DFT results

compound, space group, system, functional, remark, result, lab value
AlF3, Pm-3m, -, EV93, -, theoretical VBM–CBM gap 8.25 eV, AlF3 (R-3c): band gap = 11.0 eV (approximate value)
ZnAl2Se4, I-42m, -, PBEsol, -, relative energy vs. the P4̄2m polymorph -0.21 meV atom⁻¹, -
NbMoN2, Pmc21, -, SevenNet-0 (machine-learned potential), -, Hill-averaged shear modulus GH 113.9 GPa; Young's modulus E in the Hill approximation 301.6 GPa; Poisson's ratio from the Hill-averaged bulk and shear moduli 0.324; aggregate compressional wave velocity VP 7.214 km/s; aggregate shear-wave velocity VS 3.680 km/s; ΘD (elastic) 557.0 K, -
Ga2Al3N5, Imm2, at 20 GPa, PBEsol+D3(BJ), -, theoretical VBM–CBM gap 3.21 eV, "Al0.6Ga0.4N (alloy, wurtzite, P63mc): band gap = 4.72 eV (film, 295 K, optical transmission)"
tetragonal CsK₄CuO₂Se, "P4/mmm, no. 123", -0.75% uniaxial strain along [001], HSE06, -, theoretical minimum direct energy gap 2.610 eV, -
trigonal CsInW₂O₈, "P3̄m1, no. 164", -, GW (G0W0@r²SCAN), -, theoretical VBM–CBM gap 6.92 eV, -
tetragonal CaPtN, "P4₂/mmc, no. 131", -, HSE06, -, V/N 16.9 Å³ per atom, -
AuLi, P213, -, LDA, -, electronic density of states near the Fermi level (within about 0.2 eV) 0.237 states/eV per atom, -
chalcopyrite-type ZnSnP₂, -, +1.6% uniaxial strain along [001], CAM-B3LYP+SOC, without LO-TO splitting, highest Γ-point phonon frequency 371 cm-1, -
tetragonal Ta₃Cr, "P4/mmm, no. 123", "+2% biaxial strain in the (100) plane, other dimensions held", r2SCAN, -, ⟨dNN⟩ 2.767 Å; shortest bond length from Cr to its first coordination sphere 2.720 Å; longest Cr–X distance (X = first-shell neighbor) 2.720 Å, -
monoclinic In₂BiSbTe₄, "P2/m, no. 10", -, r2SCAN, without LO-TO splitting, highest Γ-point phonon frequency 115 cm-1, -
tetragonal ordered W₀.₅Mo₀.₅Pt, "P4/mmm, no. 123", -, SOGGA, -, electronic density of states near the Fermi level (within about 0.2 eV) 0.833 states/eV per atom; Fermi-surface average of vF 4.201 10⁵ m/s; Hill-averaged shear modulus GH 167.8 GPa; Young's modulus E in the Hill approximation 429.1 GPa; C11 648.0 GPa; C12 96.21 GPa, -
MgCd2ZnSe4, Pm, at 2 GPa, r²SCAN+D3(BJ), -, "relative permittivity εr (electronic contribution, averaged over directions) 5.705; isotropically averaged refractive index n(λ → ∞) 2.389", -
cubic MnRh₂Al, "Fm3̄m, no. 225", -, HISS, -, lowest zone-center optical phonon frequency (negative if imaginary) 208.2 cm-1, -
hexagonal TiN, "P6̄m2, no. 187", -, LAK, -, net magnetic moment μ 0.44 μ_B/atom, -
Mo3CuAl4, P4/mmm, -, PET-OMAD-S (machine-learned potential), -, C44 84.01 GPa; Poisson's ratio from the Hill-averaged bulk and shear moduli 0.384, -
tetragonal Sc₂ZrZn, "P4/mmm, no. 123", -, mBEEF, -, electronic density of states near the Fermi level (within about 0.2 eV) 1.001 states/eV per atom, -
monoclinic CuPtAg₄, "C2/m, no. 12", -, MS-B86bl, -, theoretical VBM–CBM gap 0.00 eV, -
tetragonal CoSi₂, "I4/mcm, no. 140", at 3 GPa, LDA, -, electronic density of states near the Fermi level (within about 0.2 eV) 0.336 states/eV per atom, -
rhombohedral Ca₂Rh₃As, "R3̄m, no. 166", -, LDA, -, E_form -0.71 eV/atom, -
monoclinic Ca₃TaO₄, "P2/c, no. 13", -, r2SCAN, -, E_form -2.67 eV/atom, -
tetragonal LaAg₂Al₂, "I4/mmm, no. 139", +1% uniaxial strain along [110], PBEsol, without LO-TO splitting, highest Γ-point phonon frequency 345 cm-1, -
rhombohedral PtN₂O₂, "R3̄m, no. 166", +3% biaxial strain in the (0001) plane, LDA, doubtful: it relaxed to a cell whose proportions differ from the given one's by over 8%, V/N 12.6 Å³ per atom, -
monoclinic AlTlBiAsTe₄, "P2/m, no. 10", -, PBEsol, -, ρ 7.268 g/cm^3; ⟨dNN⟩ 3.068 Å; cell parameter a 7.544 Å; b lattice parameter 4.356 Å; lattice parameter c 7.559 Å; cell angle beta (conventional cell) 109.4 °, -